Simulation summary

Formula	Space group	System	Method	Remark	Result	experiment
ZnCd2BeSe4	R3m, no. 160	-	GGA-PBEsol	doubtful	mean high-frequency relative permittivity 7.375; direction-averaged n(0) 2.716	-
AlNaSe2	C2, no. 5	+1.2% [010] uniaxial strain	r²SCAN	-	cell volume per atom 37.2 Å³/atom	unstrained AlNaSe2 (C2/c): volume 24.88 Å³/atom (diffraction)
K2HSCl	P21/m	-	GGA-PBEsol	-	cell volume per atom 25.7 Å³/atom	-
BaSrMo2O8	Pm	-	GGA-PBEsol	-	bulk modulus B 44 GPa	-
IrYH6	R-3m, no. 166	-	PET-OMat-S (machine-learned potential)	-	polycrystalline shear modulus in the Voigt-Reuss-Hill approximation 36.48 GPa; E_VRH 93.96 GPa; elastic modulus C11 137.6 GPa; elastic modulus C12 38.35 GPa; elastic modulus C13 42.54 GPa; elastic modulus C33 142.9 GPa	-
Al4IrPdLa2	Amm2, no. 38	-	PET-OMAD-S (machine-learned potential)	-	cell volume per atom 20.4 Å³/atom	-
AuGaS2	I-42d	-	LDA	-	cell volume per atom 20.5 Å³/atom	-
MgS2	Pa-3, no. 205	(001) in-plane biaxial strain of -1%	r²SCAN	-	elastic strain energy 1.806 meV/atom; mean in-plane stress σ∥ (positive = tensile) -1.489 GPa	-